DFT results

Br2 In1 P2 V1 in P-6m2 was studied in vdW-DF-cx (remark: without LO-TO splitting), where its highest-frequency Γ mode without LO–TO splitting equals 433 cm-1.

Ge3 Ni3 Pd1 Si1 in Pm was studied in MACE-MPA-0 (machine-learned potential) (remark: without LO-TO splitting), where its highest-frequency Γ mode without LO–TO splitting equals 327 cm-1.

In2S3 in R-3c (+2.4% biaxial strain in the (0001) plane, other dimensions held) was studied in MACE-MPA-0 (machine-learned potential) (remark: without LO-TO splitting), where its highest-frequency Γ mode without LO–TO splitting equals 281 cm-1. Experimentally, unstrained In2S3 (tetragonal defect spinel, I41/amd) has a highest zone-centre phonon of 367 cm⁻¹ (Raman scattering).

ordered AlP$_{0.5}$As$_{0.5}$ in P-4m2 was studied in r2SCAN (remark: without LO-TO splitting), where its highest-frequency Γ mode without LO–TO splitting equals 418 cm-1.

Within PBE, sodium hexachlorostannate(IV) in Fm-3m (remark: without LO-TO splitting) is found to have a highest-frequency Γ mode without LO–TO splitting of 305 cm-1.

Within EAM (force field), ZrAuPb2 in P4/nmm (remark: doubtful: it relaxed to a cell whose proportions differ from the given one's by over 8%; without LO-TO splitting) is found to have a highest-frequency Γ mode without LO–TO splitting of 130 cm-1.

cubic barium zirconate in Pm-3m was studied in PBE (remark: without LO-TO splitting), where its highest-frequency Γ mode without LO–TO splitting equals 469 cm-1. Experiment gives BaZrO3 (Pm-3m) a highest zone-centre phonon of 516 cm⁻¹ (cubic perovskite, single crystal, infrared reflectivity with Kramers-Kronig analysis).

Within PET-OMAD-S (machine-learned potential), ordered Sn$_{0.2}$Ge$_{0.1}$Si$_{0.7}$ in R3m (remark: without LO-TO splitting) is found to have a highest-frequency Γ mode without LO–TO splitting of 472 cm-1.

Within PBEsol, Hg2 S3 Sn1 in P-3m1 (with the lattice vectors of Cd$_2$SnS$_3$) (remark: without LO-TO splitting) is found to have a highest-frequency Γ mode without LO–TO splitting of 209 cm-1.

wurtzite tin carbide was studied in PBEsol (remark: without LO-TO splitting), where its highest-frequency Γ mode without LO–TO splitting equals 641 cm-1.

lithium metaarsenite in P3m1 was studied in PBE+D3(BJ) (remark: without LO-TO splitting), where its highest-frequency Γ mode without LO–TO splitting equals 700 cm-1.

Al1 Ga1 In2 O6 in R3 (with the lattice vectors of ScIn$_2$GaO$_6$) was studied in MACE-MPA-0 (machine-learned potential) (remark: without LO-TO splitting), where its highest-frequency Γ mode without LO–TO splitting equals 557 cm-1.

Within PET-MAD-S 1.6 (machine-learned potential), C1 Ge4 Hf2 Si3 in R3m (remark: without LO-TO splitting) is found to have a highest-frequency Γ mode without LO–TO splitting of 741 cm-1.

Ba2 O6 Ti1 Zr1 in Fm-3m was studied in rigid-ion Morse (force field) (remark: without LO-TO splitting), where its highest-frequency Γ mode without LO–TO splitting equals 856 cm-1.

Within PBE+D3(BJ), antimony(III) telluride in R-3m (+0.75% strain applied along the [11-20] axis) (remark: without LO-TO splitting) is found to have a highest-frequency Γ mode without LO–TO splitting of 167 cm-1. As measured, unstrained Sb2Te3 (rhombohedral, R-3m) has a highest zone-centre phonon of 165 cm⁻¹ (Raman spectroscopy).

ordered CdSe$_{0.75}$Te$_{0.25}$ in P3m1 was studied in PBEsol (remark: without LO-TO splitting), where its highest-frequency Γ mode without LO–TO splitting equals 191 cm-1.

Within PBEsol, ordered CdS$_{0.5}$Se$_{0.5}$ in P3m1 ((11-20)-plane biaxial strain: -1.5%) (remark: without LO-TO splitting) is found to have a highest-frequency Γ mode without LO–TO splitting of 268 cm-1.

Within SevenNet-l3i5 (machine-learned potential), ordered Sn$_{0.25}$Si$_{0.75}$O$_2$ in Immm (remark: without LO-TO splitting) is found to have a highest-frequency Γ mode without LO–TO splitting of 880 cm-1.

Within MACE-MPA-0 (machine-learned potential), Hf3 Nb1 O8 in Pmm2 (remark: without LO-TO splitting) is found to have a highest-frequency Γ mode without LO–TO splitting of 694 cm-1.

ordered AlSe$_{0.75}$S$_{0.25}$ in P3m1 ((0001)-plane biaxial strain: -0.5%) was studied in PBE+D3(BJ) (remark: without LO-TO splitting), where its highest-frequency Γ mode without LO–TO splitting equals 475 cm-1.

Within CHGNet 0.3.0 (machine-learned potential), NiRu in P4/mmm (on the lattice of NiFe) (remark: without LO-TO splitting) is found to have a highest-frequency Γ mode without LO–TO splitting of 283 cm-1.

Mo1 Ti1 in Cmmm (+1% strain applied along the [010] axis) was studied in EAM (force field) (remark: doubtful: it relaxed to a cell whose proportions differ from the given one's by over 8%; without LO-TO splitting), where its highest-frequency Γ mode without LO–TO splitting equals 293 cm-1.

Within PBE+D3(BJ), wurtzite indium phosphide in P6$_3$mc ((0001)-plane biaxial strain: +2%) (remark: without LO-TO splitting) is found to have a highest-frequency Γ mode without LO–TO splitting of 320 cm-1. Measurements on unstrained InP (zinc blende, F-43m) find a highest zone-centre phonon of 302 cm⁻¹ (confocal micro-Raman).

PtOS in P4/nmm (on the lattice of ZrOS) was studied in PBEsol (remark: without LO-TO splitting), where its highest-frequency Γ mode without LO–TO splitting equals 388 cm-1.

Within vdW-DF-C09, AlN in F-43m (-1% biaxial strain in the (111) plane) (remark: without LO-TO splitting) is found to have a highest-frequency Γ mode without LO–TO splitting of 671 cm-1. When AlN (F-43m) is measured, the highest zone-centre phonon is 646 cm⁻¹ (film, infrared spectroscopic ellipsometry).

RhPd in P4/mmm (-3.6% uniaxial strain along [110], other dimensions held) was studied in MACE-MPA-0 (machine-learned potential) (remark: without LO-TO splitting), where its highest-frequency Γ mode without LO–TO splitting equals 210 cm-1.

rock-salt zirconium carbide was studied in PBEsol (remark: without LO-TO splitting), where its highest-frequency Γ mode without LO–TO splitting equals 440 cm-1. Experiment gives it a zone-centre TO phonon of 13 THz (zone-centre optical mode, TO and LO not distinguished).

ordered GaTe$_{0.25}$Se$_{0.75}$ in P3m1 (-2.4% strain applied along the [11-20] axis) was studied in PBE+D3(BJ) (remark: without LO-TO splitting), where its highest-frequency Γ mode without LO–TO splitting equals 305 cm-1.

O6 Pb1 Sr2 Zr1 in Amm2 was studied in SevenNet-0+D3(BJ) (machine-learned potential) (remark: without LO-TO splitting), where its highest-frequency Γ mode without LO–TO splitting equals 731 cm-1.

Within PET-OMat-S (machine-learned potential), S1 Se2 Te3 Zn6 in P3m1 (remark: without LO-TO splitting) is found to have a highest-frequency Γ mode without LO–TO splitting of 293 cm-1.

Co1 Cu2 Pt1 in P4mm was studied in MACE-MPA-0 (machine-learned potential) (remark: without LO-TO splitting), where its highest-frequency Γ mode without LO–TO splitting equals 227 cm-1.

ordered Sn$_{0.5}$Ge$_{0.5}$O$_2$ in Cmmm ([010], [001] shear strain component = +1.5%) was studied in PBEsol (remark: without LO-TO splitting), where its highest-frequency Γ mode without LO–TO splitting equals 731 cm-1.